DFT results

- CrNbO4 (Cmmm), +2.25% [010] uniaxial strain: DFT-PBE distance from niobium to the furthest atom in its first coordination sphere 2.017 Å, mean lateral strain ε_lat -0.303 %
- HfTiB2 (Pmc21), -2% uniaxial strain along [100]: DFT-PBEsol lattice parameter a 3.057 Å, b 4.747 Å, c lattice constant 6.298 Å, volumetric mass density 9.008 g/cm^3, mean nearest-neighbor separation 2.098 Å, shortest B–neighbor distance in the first coordination shell 1.805 Å
- ordered Hf0.5Zr0.5N (Fdd2): DFT-PBE (remark: doubtful: it includes the strain energy of another functional's geometry) energy difference ΔE with respect to the P-6m2 ordered configuration 0.474 meV per atom
- GaAlNSb (Pmm2): PET-OMAD-S (machine-learned potential) K0 76 GPa
- SnPb5Ge6 (P-4m2): DFT-PBE volumetric mass density 6.689 g/cm^3, mean nearest-neighbor separation 2.769 Å, lattice parameter a 4.530 Å, c lattice constant 19.24 Å, average of the 4 shortest interatomic distances from the Pb site 2.785 Å
- YHfFe2Co2 (Imm2): MACE-MPA-0 (machine-learned potential) formation energy from the elements -0.21 eV per atom
- rutile-type SiO2, under 8 GPa: GW (G0W0@PBE) calculated electronic band gap 8.26 eV; vs experiment: SiO2 (P42/mnm) at ambient pressure: optical gap 8.75 eV (single crystal, 290 K, optical absorption threshold)
- Hf8C3N3 (C2/m), C2/m site ordering, fraction of unlike pairs = 33%: BLYP (remark: doubtful: it includes the strain energy of another functional's geometry) formation energy from the elements -1.13 eV per atom
- Pt3Pd5Ge8 (Pm): DFT-PBE shortest Pd–neighbor distance in the first coordination shell 2.510 Å, distance from palladium to the furthest atom in its first coordination sphere 3.027 Å
- ZrSi5N8 (Pm), (010) in-plane biaxial strain of +1.5%: PET-OMAD-S (machine-learned potential) average volume per atom 11.8 Å³/atom
- VSnSe3S, sheet, both in-plane lattice constants changed by -0.8%: DFT-PBEsol calculated electronic band gap 0.00 eV
- B1 AgF, (110) in-plane biaxial strain of +1%: DFT (LDA) (remark: doubtful) density of states N(E) averaged over approximately EF ± 0.2 eV 0.262 states/eV per atom